VFeNi2 (space group P4/mmm) was studied in PET-OMat-S (machine-learned potential), where its atomic volume equals 11.3 Å³/atom.

LiZrRhPb (space group F-43m) was studied in PET-OMat-S (machine-learned potential), where its atomic volume equals 17.7 Å³/atom.

Ca4LiSn2 (space group R-3m) was studied in LDA, where its atomic volume equals 28.4 Å³/atom.

MnAu5Sb (space group P4/mmm) was studied in r2SCAN, where its atomic volume equals 19.5 Å³/atom.

Within MS2, double perovskite Ba2MnMoO6 (space group Fm-3m) is found to have an atomic volume of 13.6 Å³/atom. In experiments on it, the volume is 13.69 Å³/atom (diffraction).

Fe5Co3PtNi (space group P4mm) was studied in PBEsol, where its atomic volume equals 11.5 Å³/atom.

Mg6GeO8 (space group Fm-3m) (-1.6% isotropic strain within the (001) plane) was studied in HSE06, where its atomic volume equals 9.6 Å³/atom.

Within PBEsol, PtCo3Ni (space group R3m) (-1.5% strain applied along the [010] axis) is found to have an atomic volume of 11.6 Å³/atom.

Hf4MoSe5Te5 (space group P3m1) was studied in rev-vdW-DF2, where its atomic volume equals 26.2 Å³/atom.

Within PET-OMat-S (machine-learned potential), ScNbMnFe (space group P42/mmc) (+3% isotropic strain within the (001) plane) is found to have an atomic volume of 15.3 Å³/atom.

C2H4O2SSe (space group Pc) (pressurized to 3 GPa) was studied in r²SCAN+D3(BJ), where its atomic volume equals 10.1 Å³/atom. Measurements on C2H4O2SSe (Pc) at ambient pressure find a volume of 11.87 Å³/atom (173 K, diffraction).

Within TM, wolframite-type magnesium tungstate (space group P2/c) (-0.5% strain applied along the [010] axis) is found to have an atomic volume of 10.9 Å³/atom. Experiment gives unstrained MgWO4 (P2/c) a volume of 10.98 Å³/atom (diffraction).

TlIF6 (space group R-3m) was studied in r2SCAN, where its atomic volume equals 18.1 Å³/atom.

Within HSE06, MgSc2Rh (space group P4/mmm) is found to have an atomic volume of 19.8 Å³/atom.

B2NAs (space group P3m1) was studied in GFN1-xTB (tight binding) (remark: doubtful: it relaxed to a cell whose proportions differ from the given one's by over 8%), where its atomic volume equals 11.7 Å³/atom.

cubic tantalum carbide was studied in HSE06, where its atomic volume equals 11.0 Å³/atom. In the lab, it shows a volume of 11.04 Å³/atom (diffraction).

GaAlBi2 (space group Pmm2) was studied in PET-OMAD-S (machine-learned potential), where its atomic volume equals 31.9 Å³/atom.

ZnAs2Te (space group R3m) (+1% isotropic strain within the (0001) plane) was studied in LDA, where its atomic volume equals 24.9 Å³/atom.

ZrVSnS6 (space group P3m1) was studied in r²SCAN+rVV10, where its atomic volume equals 21.2 Å³/atom.

MgPdRuGe2 (space group I-4m2) was studied in MACE-MPA-0 (machine-learned potential), where its atomic volume equals 17.6 Å³/atom.

Within PBEsol, Ti2Si5C7 (space group R3m) is found to have an atomic volume of 11.1 Å³/atom.

beta-beryllium oxide (-1% isotropic strain within the (001) plane) was studied in PBEsol, where its atomic volume equals 7.1 Å³/atom. As measured, unstrained BeO (P42/mnm) has a volume of 6.97 Å³/atom (diffraction).

RbCuZnS2 (space group Cmme) was studied in PBEsol, where its atomic volume equals 22.4 Å³/atom.

Within PET-OMat-S (machine-learned potential), IrPtCo6Si4 (space group Pm) (+0.5% isotropic strain within the (001) plane) is found to have an atomic volume of 11.8 Å³/atom.

UAsTe (space group P4/nmm) was studied in r2SCAN, where its atomic volume equals 26.2 Å³/atom. When UAsTe (P4/nmm) is measured, the volume is 25.36 Å³/atom (diffraction).

hexagonal zirconium monoxide (pressurized to 10 GPa) was studied in TPSS, where its atomic volume equals 12.3 Å³/atom. When ZrO (Fm-3m) at ambient pressure is measured, the volume is 12.33 Å³/atom (diffraction).

Within PBEsol, InN (space group F-43m) (at 5 GPa) is found to have an atomic volume of 15.0 Å³/atom. Measurements on InN (P63mc) at ambient pressure find a volume of 15.39 Å³/atom (diffraction).

Sc5Ag4Cd (space group P4/mmm) was studied in MACE-MPA-0 (machine-learned potential), where its atomic volume equals 20.8 Å³/atom.

BaPbSn2O6 (space group Amm2) (+1% biaxial strain in the (001) plane) was studied in AM05, where its atomic volume equals 14.1 Å³/atom.

CdPbO3 (space group R-3) was studied in SevenNet-0 (machine-learned potential), where its atomic volume equals 14.7 Å³/atom.

Within LDA, C12H16NiO2S8 (space group P-1) (pressurized to 4 GPa) is found to have an atomic volume of 9.6 Å³/atom. Experimentally, C12H16NiO2S8 (P-1) at ambient pressure has a volume of 12.35 Å³/atom (150 K, diffraction).

Within MACE-MPA-0 (machine-learned potential), Cu2RhCo4Ni (space group P4/mmm) is found to have an atomic volume of 11.6 Å³/atom.